ordered Ba0.5Ca0.5Ge2O5 (P1) by r2SCAN (remark: without LO-TO splitting) → ω_max(Γ) 847 1/cm
Ti2MoZr6N3 (C2/m), -3% uniaxial strain along [010] by r2SCAN (remark: without LO-TO splitting) → ω_max(Γ) 665 1/cm
CaMgSe2 (R-3m) by PET-OMAD-S (machine-learned potential) (remark: without LO-TO splitting) → ω_max(Γ) 285 1/cm
wurtzite zinc(II) oxide (P6_3mc), +0.5% uniaxial strain along [1-100] by PET-OMAD-S+D3(BJ) (machine-learned potential) (remark: without LO-TO splitting) → ω_max(Γ) 537 1/cm [experimental value: unstrained ZnO (P63mc): highest zone-centre phonon 551.7 cm⁻¹ (single crystal, 10 K, inelastic neutron scattering)]
Mg2HfO4 (Fd-3m), at 8 GPa by PBEsol (remark: without LO-TO splitting) → ω_max(Γ) 816 1/cm
Ca5B3O9F (Cm), +0.75% uniaxial strain along [010] by PBEsol (remark: without LO-TO splitting) → ω_max(Γ) 1321 1/cm
Ba2CaScSb2 (P-4m2) by HSE06 (remark: without LO-TO splitting) → ω_max(Γ) 217 1/cm
Mg5S4Se (R3m) by PBEsol (remark: without LO-TO splitting) → ω_max(Γ) 400 1/cm
Mg3RhCu2 (P4/mmm) by PET-OMAD-S (machine-learned potential) (remark: without LO-TO splitting) → ω_max(Γ) 317 1/cm
Hg2Zn4TeSSe4 (C2), +1.2% shear strain between [100] and [010] by PET-MAD-S 1.6 (machine-learned potential) (remark: without LO-TO splitting) → ω_max(Γ) 284 1/cm
HfScAg8 (P4/m) by r2SCAN (remark: without LO-TO splitting) → ω_max(Γ) 214 1/cm
A15 Mo3Al (Pm-3n) by PBEsol (remark: without LO-TO splitting) → ω_max(Γ) 353 1/cm
Ta4NbWC3 (P3m1) by PBEsol (remark: without LO-TO splitting) → ω_max(Γ) 672 1/cm
TiCuGaAl (Pmmm), on the lattice of HfCuGaAl by HSE06 (remark: without LO-TO splitting) → ω_max(Γ) 302 1/cm
RhNiMg2 (P4/mmm) by PBEsol (remark: without LO-TO splitting) → ω_max(Γ) 344 1/cm
La2CdAl7 (P4mm) by PBEsol (remark: without LO-TO splitting) → ω_max(Γ) 394 1/cm
cubic niobium stannide, +2% uniaxial strain along [111], other dimensions held by MACE-MPA-0 (machine-learned potential) (remark: without LO-TO splitting) → ω_max(Γ) 137 1/cm
Cs5AgO2Te (P4/mmm) by PET-OMat-S (machine-learned potential) (remark: without LO-TO splitting) → ω_max(Γ) 484 1/cm
wurtzite cadmium(II) telluride, +0.5% uniaxial strain along [0001] by LDA (remark: without LO-TO splitting) → ω_max(Γ) 153 1/cm [experimental value: unstrained CdTe (F-43m): highest zone-centre phonon 141 cm⁻¹ (Raman scattering)]
hafnon (hafnium orthosilicate), -2% biaxial strain in the (110) plane by r2SCAN (remark: without LO-TO splitting) → ω_max(Γ) 1056 1/cm [experimental value: unstrained HfSiO4 (I41/amd): highest zone-centre phonon 1018 cm⁻¹ (Raman spectroscopy)]
InAl2P2Sb (Imm2) by PBEsol (remark: without LO-TO splitting) → ω_max(Γ) 424 1/cm
Cd5ZnSSe5 (R3), +1% biaxial strain in the (0001) plane by r2SCAN (remark: without LO-TO splitting) → ω_max(Γ) 265 1/cm
TlCdRhBr6 (P312) by r2SCAN (remark: without LO-TO splitting) → ω_max(Γ) 240 1/cm
HfPt2Au (I4/mmm) by HSE06 (remark: without LO-TO splitting) → ω_max(Γ) 149 1/cm